DFT results

BiCd$_4$YO$_4$ (P4/mmm, tetragonal) was studied in DFT-r2SCAN, where its bulk modulus equals 82 GPa. Within SevenNet-0+D3(BJ) (machine-learned potential), InAlAsSb (Pmm2) (+1.5% biaxial strain in the (100) plane) (remark: without LO-TO splitting) is found to have a highest optical phonon frequency at Γ of 310 1/cm. Within SevenNet-l3i5 (machine-learned potential), NbZr$_2$SiO$_8$ (Cmmm, orthorhombic) is found to have a G$_H$ of 94.51 GPa, an E$_{Hill}$ of 246.7 GPa, a Poisson's ratio ν$_H$ in the Hill approximation of 0.305, an isotropic aggregate V$_P$ of 8.095 km s⁻¹, a transverse acoustic velocity v$_T$ in polycrystalline form of 4.287 km s⁻¹ and an elastic-constant Debye temperature T$_D$ of 630.0 K. SnPbZn$_2$ (Pm, monoclinic) (+2% (001) biaxial strain, out-of-plane dimension fixed) was studied in LAK, where its density of states within about 0.2 eV of the Fermi energy equals 0.377 states/eV per atom and its mean Fermi speed equals 11.44 10⁵ m/s. rutile GeO$_2$ (P4$_2$/mnm, tetragonal) was studied in PW91, where its calculated VBM–CBM gap equals 1.61 eV. Measurements on GeO2 (P42/mnm) find a band gap of 4.6 eV (rutile, single crystal, spectroscopic ellipsometry). ordered Hf$_{1.5}$Zr$_{1.5}$C$_2$ (P3m1, trigonal) was studied in DFT-r2SCAN, where its atomic volume equals 15.4 Å3/atom. ordered PbHf$_{0.5}$Ti$_{0.5}$O$_3$ (P4mm, tetragonal) was studied in DFT-PBE (remark: doubtful), where its average electron effective mass equals 0.94 m₀. Sn$_4$CoTh (Cmcm, orthorhombic) was studied in PET-OMat-S (machine-learned potential) (remark: doubtful: it relaxed to a cell whose proportions differ from the given one's by over 8%), where its E$_{form}$ equals -0.26 eV per atom. Within DFT-PBE, Bi$_4$AsO$_4$Br (C2/m, monoclinic) (under uniaxial strain of -3% in the [100] direction) is found to have a distance from Br to its farthest first-shell neighbor of 4.152 Å and an avg. transverse strain ε$_T$ of 0.661 %. Within DFT-PBE, GaIn$_2$YO$_6$ (R3, rhombohedral) (remark: doubtful) is found to have a hole effective mass (harmonic mean over directions) of 2.901 m₀. NbInAg$_2$O$_5$ (P4mm, tetragonal) was studied in CHGNet 0.3.0 (machine-learned potential), where its lowest optical-branch frequency at the BZ center (negative for an imaginary mode) equals -135.7 1/cm. Within GLLB-SC, AlNaCs$_2$Cl$_6$ (Fm-3m, cubic) (under biaxial strain of -3% in the (001) plane) (remark: doubtful) is found to have a hole effective mass (harmonic mean over directions) of 1.701 m₀. Within LDA (VWN), Bi$_2$OSe$_2$ (P4/nmm, tetragonal) is found to have a calculated VBM–CBM gap of 0.72 eV. ordered Sc$_{0.5}$Ga$_{0.5}$N (P4/mmm, tetragonal) (under uniaxial strain of +1.6% in the [110] direction) was studied in DFT-PBEsol, where its atomic volume equals 10.6 Å3/atom. Within SevenNet-0 (machine-learned potential), Ta$_2$ScYO$_8$ (Cm, monoclinic) (remark: without LO-TO splitting) is found to have a highest optical phonon frequency at Γ of 900 1/cm. GaCaLiAs$_2$ (P3m1, trigonal) (under biaxial strain of -1.2% in the (0001) plane) was studied in DFT-PBEsol, where its ΔE vs. the undeformed cell equals 2.411 meV atom⁻¹ and its mean in-plane stress (negative in compression) equals -1.451 GPa. Within DFT-PBE, In4Al4P4Sb3As (R3m) (-0.5% biaxial strain in the (0001) plane) is found to have an atomic volume of 27.1 Å3/atom. Within WC, Ge3Si3N8 (Pm) is found to have an E$_{form}$ of -0.76 eV per atom. Within PBE+D3(BJ), BiSbTe$_2$ (P3m1, trigonal) (under biaxial strain of +2.4% in the (0001) plane) is found to have an atomic volume of 33.0 Å3/atom. A 2D form of ordered W$_{0.5}$Mo$_{0.5}$Se$_2$ (in-plane uniaxial ε = +0.75%, ⊥ shortest lattice translation) was studied in GFN1-xTB (tight binding), where its ΔE vs. the undeformed cell equals 0.488 meV atom⁻¹ and its uniaxial stress as force per unit width (positive for tension) equals 0.647 N/m. VNbN$_2$ (Pmm2, orthorhombic) (under biaxial strain of +2.25% in the (001) plane) was studied in DFT-r2SCAN, where its density of states within about 0.2 eV of the Fermi energy equals 0.094 states/eV per atom, its ΔE vs. the undeformed cell equals 21.93 meV atom⁻¹ and its mean in-plane stress (negative in compression) equals 15.59 GPa. RuMn2Pd (P4/mmm) was studied in PET-OMat-S (machine-learned potential) (remark: doubtful: it relaxed to a cell whose proportions differ from the given one's by over 8%), where its G$_H$ equals 56.09 GPa, its E$_{Hill}$ equals 150.1 GPa, its c$_{11}$ equals 200.9 GPa, its c$_{12}$ equals 146.5 GPa, its c$_{13}$ equals 129.7 GPa and its c$_{33}$ equals 185.1 GPa. Within DFT-PBEsol, CuAuCl$_2$ (P4/mmm, tetragonal) (at the lattice parameters of AgCuCl$_2$) (remark: doubtful) is found to have a density of states within about 0.2 eV of the Fermi energy of 0.228 states/eV per atom. TaMo3S8 (P-6m2) was studied in DFT (LDA) (remark: doubtful: it includes the strain energy of another functional's geometry), where its E$_{form}$ equals -1.21 eV per atom. Within DFT-PBEsol, ordered Sc$_{0.8}$In$_{0.2}$N (R-3m, rhombohedral) is found to have an average electron effective mass of 0.36 m₀. Within DFT-PBE, Ti$_2$Zr$_3$Ge$_3$ (P6$_3$/mcm, hexagonal) is found to have a density of states within about 0.4 eV of the Fermi energy of 0.594 states/eV per atom. Within DFT-PBE, Mg3P2 (Pn-3m) (+1.5% biaxial strain in the (111) plane) is found to have an atomic volume of 22.3 Å3/atom. In the lab, unstrained Mg3P2 (Pn-3m) shows a volume of 20.75 Å³/atom (diffraction). MnSO$_4$ (F-43m, cubic) (under 1.5 GPa) was studied in DFT-PBEsol, where its magnetic moment equals 0.83 μB/atom. W$_3$Ta (Pm-3n, cubic) was studied in MACE-MPA-0 (machine-learned potential) (remark: without LO-TO splitting), where its highest optical phonon frequency at Γ equals 165 1/cm. monoclinic NaOH (under biaxial strain of +2% in the (001) plane) was studied in DFT-r2SCAN, where its average electron effective mass equals 0.50 m₀. NbTiSr$_2$O$_6$ (P4/mmm, tetragonal) was studied in LAK, where its density of states within about 0.2 eV of the Fermi energy equals 0.221 states/eV per atom. Within DFT-PBE, Cu$_5$Ca (P6/mmm, hexagonal) is found to have an atomic volume of 15.4 Å3/atom.